Simulation summary

Formula & Space group & System & Method & V/N [Å³/atom] & measured \\
\hline
In$_{4}$Al$_{4}$P$_{4}$Sb$_{3}$As & R3m, No. 160 & - & r2SCAN & 27 & - \\
GaAl4As4Bi & R3m & - & PBEsol & 24 & - \\
lead(II) fluoride & P4$_{1}$2$_{1}$2, No. 92 & - & PBE & 20 & PbF2 (Fm-3m): volume 17.46 Å³/atom (diffraction) \\
perovskite-type YRh$_{3}$B & Pm$\bar{3}$m, No. 221 & - & SevenNet-l3i5 (machine-learned potential) & 15 & volume 14.44 Å³/atom (diffraction) \\
Sn$_{2}$GeSeTe$_{2}$ & P$\bar{3}$m1, No. 164 & -0.8% biaxial strain in the (0001) plane & BLYP & 32 & - \\
Ba$_{3}$Ti$_{2}$SnO$_{9}$ & Cmmm, No. 65 & +1.5% biaxial strain in the (010) plane & PBEsol & 13 & - \\
NbVS$_{3}$Te & P3m1, No. 156 & - & LDA & 19 & - \\
Ga2AlP3 & P3m1 & - & GFN1-xTB (tight binding) & 22 & - \\
CoNi2Sn6 & I4/mmm & -0.8% biaxial strain in the (001) plane & CHGNet 0.3.0 (machine-learned potential) & 20 & - \\
Y$_{2}$In$_{3}$BP$_{6}$ & Cm, No. 8 & - & PBE & 24 & - \\
Ga$_{5}$Al$_{5}$C$_{6}$As$_{2}$ & P3m1, No. 156 & -0.5% biaxial strain in the (0001) plane & PBEsol & 14 & - \\
Cd$_{7}$SSe$_{2}$Te$_{4}$ & Cm, No. 8 & +1.6% biaxial strain in the (001) plane & Stillinger-Weber (force field) & 31 & - \\
antimony(III) telluride & R$\bar{3}$m, No. 166 & - & PET-MAD-S 1.6+D3(BJ) (machine-learned potential) & 33 & volume 31.97 Å³/atom (302 K, diffraction) \\
HfCoSn & P$\bar{6}$2c, No. 190 & - & PBE & 17 & - \\
HgZnTe$_{2}$ & P3m1, No. 156 & - & Stillinger-Weber (force field) & 31 & - \\
InBAs$_{2}$ & P$\bar{4}$m2, No. 115 & - & PBEsol & 20 & - \\
InGaZnO4 & R3m & - & PET-OMat-S (machine-learned potential) & 12 & - \\
Pt$_{3}$Hg & Pm$\bar{3}$m, No. 221 & +1.6% biaxial strain in the (111) plane & PBEsol & 16 & - \\
AlB$_{5}$N$_{6}$ & R3, No. 146 & at 6 GPa & GFN1-xTB (tight binding) & 7 & - \\
MgZnSi2O6 & Cm & - & PBEsol & 10 & - \\
TiCo & Pm$\bar{3}$m, No. 221 & - & r2SCAN & 13 & - \\
layered LiTiO$_{2}$ & - & -1.6% uniaxial strain along [1-100] & PET-MAD-S 1.6 (machine-learned potential) & 9 & - \\
MoMn$_{2}$Ni & R$\bar{3}$m, No. 166 & - & PBE & 12 & - \\
WMoS$_{2}$Se$_{2}$ & P3m1, No. 156 & +2% biaxial strain in the (0001) plane & GFN1-xTB (tight binding) & 19 & - \\